SnGeO4 in Pnc2, neutral O-site vacancy (next to 1 Ge and 2 Sn), supercell size: 24 atoms by DFT-HSE06 → theoretical largest eigenvalue gap in the neighborhood of the Fermi level 2.324 eV, theoretical HOMO-LUMO energy gap ΔE_HL 2.324 eV
AgAlO2 in P63/mmc by DFT-PBEsol → theoretical largest eigenvalue gap in the neighborhood of the Fermi level 1.575 eV, theoretical HOMO-LUMO energy gap ΔE_HL 1.575 eV [lab value: AgAlO2 (β, cristobalite type): band gap 2.83 eV]
Tl3AsSe3 in R3m, I-on-Se substitution, 1 in every 12 substituted by SCAN → theoretical largest eigenvalue gap in the neighborhood of the Fermi level 0.610 eV, theoretical HOMO-LUMO energy gap ΔE_HL 0.203 eV [lab value: undoped Tl3AsSe3 (R3m): band gap 1.3 eV]
BiSb3Se2Te4 in Cm, neutral Bi-on-Sb antisite (site 2 of 3), 30-atom cell by PBE0@PBE → theoretical largest eigenvalue gap in the neighborhood of the Fermi level 0.461 eV, theoretical HOMO-LUMO energy gap ΔE_HL 0.461 eV
β-Si3N4 in P63/m, S substituting for N (site 1 of 2), 1 in 16 by WC → theoretical largest eigenvalue gap in the neighborhood of the Fermi level 3.094 eV, theoretical HOMO-LUMO energy gap ΔE_HL 0.000 eV [lab value: undoped Si3N4 (amorphous): band gap 5.0 eV (stoichiometric)]
InSe, Si-on-In substitution in a sheet, 1 in every 18 substituted by DFT-PBE → theoretical largest eigenvalue gap in the neighborhood of the Fermi level 1.244 eV, theoretical HOMO-LUMO energy gap ΔE_HL 0.000 eV
In2BSbAs2 in Cm by HSEsol → theoretical largest eigenvalue gap in the neighborhood of the Fermi level 0.869 eV, theoretical HOMO-LUMO energy gap ΔE_HL 0.869 eV
Nowotny–Juza LiMgAs, neutral Li-on-Mg antisite, supercell size: 48 atoms by DFT-PBE → theoretical largest eigenvalue gap in the neighborhood of the Fermi level 1.392 eV, theoretical HOMO-LUMO energy gap ΔE_HL 0.000 eV
MgCd2Zn3O6 in Cm by r²SCAN+rVV10 → theoretical largest eigenvalue gap in the neighborhood of the Fermi level 0.893 eV, theoretical HOMO-LUMO energy gap ΔE_HL 0.893 eV
InGa2Al3N6 in P1 by DFT-HSE06 → theoretical largest eigenvalue gap in the neighborhood of the Fermi level 3.268 eV, theoretical HOMO-LUMO energy gap ΔE_HL 3.268 eV
CdTe by PBE0 → theoretical largest eigenvalue gap in the neighborhood of the Fermi level 2.366 eV, theoretical HOMO-LUMO energy gap ΔE_HL 2.366 eV [lab value: band gap 1.5 eV (bulk)]
Al2GaP2As in Imm2, neutral Al-on-Ga antisite, supercell size: 30 atoms by DFT-PBEsol → theoretical largest eigenvalue gap in the neighborhood of the Fermi level 1.322 eV, theoretical HOMO-LUMO energy gap ΔE_HL 1.322 eV
Li2Si2O5 in Ccc2, Cd substituting for Li, 25% Cd by DFT-PBEsol → theoretical largest eigenvalue gap in the neighborhood of the Fermi level 2.729 eV, theoretical HOMO-LUMO energy gap ΔE_HL 0.000 eV
ZrOS in P213, Cl substituting for S, 1 in 8 by WC → theoretical largest eigenvalue gap in the neighborhood of the Fermi level 2.374 eV, theoretical HOMO-LUMO energy gap ΔE_HL 0.000 eV
Ga5AlN6 in Cm by HSEsol → theoretical largest eigenvalue gap in the neighborhood of the Fermi level 3.283 eV, theoretical HOMO-LUMO energy gap ΔE_HL 3.283 eV
In2GaAlN4 in I-4, neutral Ga-on-In antisite (site 1 of 2), supercell size: 32 atoms by PBE+D3(BJ) → theoretical largest eigenvalue gap in the neighborhood of the Fermi level 1.041 eV, theoretical HOMO-LUMO energy gap ΔE_HL 1.041 eV
matlockite (PbFCl) in P4/nmm, Se substituting for Cl, 1 in 8 by PBE0@PBE → theoretical largest eigenvalue gap in the neighborhood of the Fermi level 2.258 eV, theoretical HOMO-LUMO energy gap ΔE_HL 1.914 eV, total spin magnetic moment of the cell 1 Bohr magnetons, maximum site-projected spin moment 0.337 Bohr magnetons [lab value: undoped PbFCl (P4/nmm): band gap 5.2 eV (single crystal, reflection spectroscopy)]
Al3GaO6 in Cm by DFT-PBE → theoretical largest eigenvalue gap in the neighborhood of the Fermi level 3.685 eV, theoretical HOMO-LUMO energy gap ΔE_HL 3.685 eV [lab value: Al3GaO6 (alloy, R-3c): band gap 7.88 eV (film, XPS energy-loss onset)]
WMoO6 in P4/n, neutral W vacancy, 32-atom cell by DFT-PBEsol → theoretical largest eigenvalue gap in the neighborhood of the Fermi level 0.227 eV, theoretical HOMO-LUMO energy gap ΔE_HL 0.103 eV
TiSiO4 in F-43m, Ga-on-Ti substitution, 1 in every 4 substituted by DFT-PBE → theoretical largest eigenvalue gap in the neighborhood of the Fermi level 3.960 eV, theoretical HOMO-LUMO energy gap ΔE_HL 0.000 eV
Cd8SSeTe6 in Pmm2, neutral Te-site vacancy (site 1 of 3), supercell size: 32 atoms by HSE06@PBE → theoretical largest eigenvalue gap in the neighborhood of the Fermi level 1.174 eV, theoretical HOMO-LUMO energy gap ΔE_HL 1.174 eV
marcasite-type OsP2 in Pnnm, neutral H interstitial, 24-atom cell by DFT-PBEsol → theoretical largest eigenvalue gap in the neighborhood of the Fermi level 0.735 eV, theoretical HOMO-LUMO energy gap ΔE_HL 0.000 eV [lab value: undoped OsP2 (Pnnm): optical gap 1.2 eV (ceramic, 298 K, approximate, sintered sample, diffuse reflectance)]
TaAsO5 in P4/nmm, neutral Ta interstitial, supercell size: 28 atoms by DFT-r2SCAN → theoretical largest eigenvalue gap in the neighborhood of the Fermi level 2.594 eV, theoretical HOMO-LUMO energy gap ΔE_HL 0.000 eV
Ba3HfTi2O9 in Cm, neutral Ba vacancy (site 1 of 3), 30-atom cell by DFT-HSE06 (remark: doubtful: the moment doesn't fit the electron count, so bands are partly filled on this k-mesh) → theoretical largest eigenvalue gap in the neighborhood of the Fermi level 3.038 eV, theoretical HOMO-LUMO energy gap ΔE_HL 0.000 eV, total spin magnetic moment of the cell 1 Bohr magnetons, maximum site-projected spin moment 0.209 Bohr magnetons